YLuB2 in P-1
functional: DFT (PBEsol)
volume: 16.9 Å³/atom

Sn7C in Pmm2, -0.75% [001] uniaxial strain
functional: DFT (PBEsol)
volume: 29.0 Å³/atom

CaNi2LiZn2 in P-3m1
functional: DFT (PBEsol)
volume: 15.9 Å³/atom

SrBi2HfO6 in R3
functional: SevenNet-l3i5 (machine-learned potential)
volume: 16.1 Å³/atom

BaPd2As2 in P4/mmm
functional: r2SCAN meta-GGA
volume: 22.3 Å³/atom

Hf2TiS4Se2 in Cm
functional: DFT-LDA
volume: 20.6 Å³/atom

BaIr2Cu in R3m, (0001) biaxial strain, ε = -3.6%
functional: PET-OMat-S (machine-learned potential)
volume: 22.0 Å³/atom

Mg2PtSn in P63/mmc
functional: HSE06 hybrid DFT
volume: 19.4 Å³/atom

Rb2AuCl in R3m
functional: DFT (PBEsol)
volume: 37.5 Å³/atom

BaSr2ZrAl2O9 in P-3m1, (0001) biaxial strain, ε = +0.5%
functional: HSE12+SOC
volume: 12.2 Å³/atom

Hf2AuC in R3m
functional: r2SCAN meta-GGA
volume: 16.4 Å³/atom

InSb3Se3Te3 in Pm
functional: DFT-LDA
volume: 28.0 Å³/atom

Zn4SSe2Te in C2/m
functional: r2SCAN meta-GGA
volume: 19.6 Å³/atom

Y2BiSbS6 in Pm
functional: r2SCAN+SOC
volume: 23.8 Å³/atom

thoreaulite (SnTa2O6)
functional: PET-OMAD-S (machine-learned potential)
volume: 12.9 Å³/atom
measured: SnTa2O6 (Cc): volume 12.85 Å³/atom (diffraction)

K3LuNb2O8 in P-3m1
functional: MACE-MPA-0 (machine-learned potential)
volume: 18.2 Å³/atom

Cs3AgMoWO8 in P3m1
functional: DFT (PBEsol)
volume: 19.9 Å³/atom

chalcopyrite CuGaTe2 in I-42d
functional: HSE06 hybrid DFT
volume: 27.6 Å³/atom

B2 YZn, pressure: 1 GPa
functional: DFT-LDA
volume: 20.6 Å³/atom
measured: YZn (Pm-3m) at ambient pressure: volume 22.56 Å³/atom (diffraction)

fluorite-type CoSi2
functional: GFN1-xTB (tight binding)
volume: 13.7 Å³/atom
measured: volume 12.87 Å³/atom (diffraction)

Eu2Au4ZnGaIn2 in C222
functional: r2SCAN meta-GGA
volume: 22.5 Å³/atom

In2Br4ICl in Cm
functional: HSE06+D3
volume: 33.3 Å³/atom

SiGeBi2Se6 in P31m
functional: optPBE-vdW
volume: 29.3 Å³/atom

MgSc2InN in P4/mmm
functional: rev-vdW-DF2
volume: 17.1 Å³/atom

TiZrSnSe6 in R3
functional: r2SCAN+rVV10
volume: 25.0 Å³/atom

MgTlInCl4 in Cm
functional: r2SCAN+SOC
volume: 27.1 Å³/atom

ordered CdS0.8Se0.2 in R3m, pressure: 2 GPa
functional: r2SCAN meta-GGA
volume: 25.2 Å³/atom

SnS2 in Pnnm
functional: vdW-DF2
volume: 29.3 Å³/atom

Ir4Ni in R-3m, (0001) biaxial strain, ε = -1%
functional: HSE06 hybrid DFT
volume: 13.2 Å³/atom

Ta2VMoC4 in R3m
functional: BEEF-vdW
volume: 10.5 Å³/atom

Zr2S in P6_3/mmc, -0.75% [0001] uniaxial strain
functional: DFT-LDA
volume: 19.2 Å³/atom

InAl7N5AsP2 in Pm, +1% [010] uniaxial strain
functional: HSE06 hybrid DFT
volume: 14.5 Å³/atom